Calculated properties

Crystal	Symmetry	System	Theory	Remark	Result	experiment
Ga23GeSe12S12	P31m, no. 157	-	rVV10	doubtful	largest spin moment on one atom 0.040 μB	-
SrSiO3	Pm-3m	Ir substituting for Si, 1 in 8	DFT-LDA	doubtful: differences from other cells or methods may come from unequal k-meshes, smearings or other settings	largest spin moment on one atom 0.493 μB	-
BaOsF6	R-3, no. 148	(11-20) face, slab thickness = 11.2 Å	DFT (r2SCAN)	-	largest spin moment on one atom 1.190 μB	-
Na2H2Ni3P2O10	P-1, no. 2	-	DFT (r2SCAN)	-	largest spin moment on one atom 1.689 μB	-
Ba2Cu2Cr2TeS5	Pm, no. 6	-	DFT (r2SCAN)	-	largest spin moment on one atom 3.033 μB; energy of mixing from BaCuCrTe3 and BaCuCrS3 in the P21/m structure 46.44 meV/atom	-
K2BaMnV2O8	P-3m1	-	DFT (r2SCAN)	-	largest spin moment on one atom 4.316 μB	-
K2FeCuC6N6	P-1, no. 2	-	DFT (r2SCAN)	-	largest spin moment on one atom 0.673 μB	-
manganese(II) fluorosulfate	P-3, no. 147	isolated sheet, thickness of 3 layers	rVV10	-	largest spin moment on one atom 4.363 μB	-
LiMnF4	P21/c, no. 14	(001) face, slab thickness = 13.1 Å	r²SCAN+rVV10	-	largest spin moment on one atom 3.416 μB	-
BaCoSe2O8	C2/m, no. 12	-	PBEsol+SOC	-	largest spin moment on one atom 2.569 μB; largest orbital moment on one atom, in size 0.123 μB	-
CuAuF5	C2/c	-	r²SCAN+rVV10	-	largest spin moment on one atom 0.772 μB	-
CsCaMnCl6	C2	-	DFT (PBEsol)	-	largest spin moment on one atom 3.561 μB	-
ordered Sr0.75Ca0.25S	Cmmm, no. 65	phosphorus-on-sulfur substitution (next to 1 Ca and 5 Sr), 1/16 substitution	DFT (PBEsol)	doubtful: two programs disagree under PBEsol	largest spin moment on one atom 0.550 μB	-
LiMnIrO6	P312, no. 149	(11-20) face, slab thickness = 10.0 Å	hybrid DFT (HSE06)	-	largest spin moment on one atom 2.699 μB	-
S4O15I2	P1	Se substituting for I (site 1 of 2), 16.7% Se	rVV10	doubtful: two programs disagree under rVV10	largest spin moment on one atom 0.258 μB	-
rubidium chloride	R3m, no. 160	sulfur-on-chlorine substitution (site 2 of 2), dopant: S, 12.5%	PBEsol+SOC	doubtful: differences from other cells or methods may come from unequal k-meshes, smearings or other settings	largest spin moment on one atom 0.491 μB	-
Ca2CoTeO6	P21/c	-	r²SCAN+rVV10	-	largest spin moment on one atom 2.636 μB	ordered moment = 2.37 μB (for Co, at 2.2 K, by neutron diffraction, on a powder)
tritin tetroxide	P21/c, no. 14	tantalum-on-tin substitution (3-fold site), 1/12 substitution	r²SCAN+rVV10	doubtful: differences from other cells or methods may come from unequal k-meshes, smearings or other settings	largest spin moment on one atom 0.226 μB	-
CuSnF6	P-1, no. 2	-	hybrid DFT (HSE06)	-	largest spin moment on one atom 0.864 μB	-
Ni5O8	C2/m, no. 12	(100) face, slab thickness = 9.0 Å	vdW-DF2	not the ground state	largest spin moment on one atom 1.398 μB	-
NpB6	P4/mmm	-	hybrid DFT (HSE06)	doubtful	largest spin moment on one atom 3.827 μB	-
rhombohedral bismuth ferrite	-	-	MS0	-	largest spin moment on one atom 3.980 μB	ordered moment = 3.9 μB (for Fe, give or take 0.2, including the spin that spreads onto neighbouring oxygen, at 5 K, by inelastic neutron scattering, on a single crystal)
In3FeIr4O14	R-3m, no. 166	-	hybrid DFT (HSE06)	doubtful	largest spin moment on one atom 4.157 μB	-
BaSr2CrF8	P-1, no. 2	-	DFT (r2SCAN)	-	largest spin moment on one atom 3.264 μB	-
CrTi2MoN4	P3m1, no. 156	(11-20) face, slab thickness = 5.6 Å	HISS	-	largest spin moment on one atom 2.661 μB	-
CsGdS2	P63/mmc, no. 194	-	TM	-	largest spin moment on one atom 6.755 μB	-
Mn2SnS6	C2/m, no. 12	isolated sheet, 1-layer-thick film	DFT-LDA	-	largest spin moment on one atom 3.268 μB	-
Cs2K2HgAs2	R-3m, no. 166	neutral cesium monovacancy, periodic cell with 28 atoms	DD-r²SCANH	-	largest spin moment on one atom 0.096 μB	-
potassium hexafluoroosmate(V)	R-3, no. 148	-	optB86b-vdW	-	largest spin moment on one atom 2.178 μB	-
Fe4Pd4Ni	I4/mmm, no. 139	(001) face, slab thickness = 5.4 Å	hybrid DFT (HSE06)	-	largest spin moment on one atom 3.444 μB	-
FeBi2F8	C2/m	(010) surface, 3.7 Å film	DFT (r2SCAN)	-	largest spin moment on one atom 3.487 μB	-
Zn3NiO4	Cmmm, no. 65	-	OFR2	not the ground state	largest spin moment on one atom 1.574 μB	-